Computed values

RbNb3Mo2O14 (R-3m) by DFT-HSE06 → volume 16.8 Å³ per atom
BiPb7Te8 (#225), NM calculation by r²SCAN+rVV10 → volume 34.1 Å³ per atom
TiHf3C4 (#221) by DFT-r2SCAN → volume 12.0 Å³ per atom
half-Heusler BiCuMg by DFT-r2SCAN → volume 21.4 Å³ per atom
Mn2NiMgO6 (#148) by r²SCAN+U → volume 9.6 Å³ per atom
NaSi2N3 (#36) by DFT-r2SCAN → volume 10.5 Å³ per atom; vs measured: volume = 10.59 Å³/atom (293 K, diffraction)
In31MoSe40S8 (P1) by r²SCAN+rVV10 → volume 25.0 Å³ per atom
Hf8Te7 (#107) by r²SCAN+D4 → volume 26.8 Å³ per atom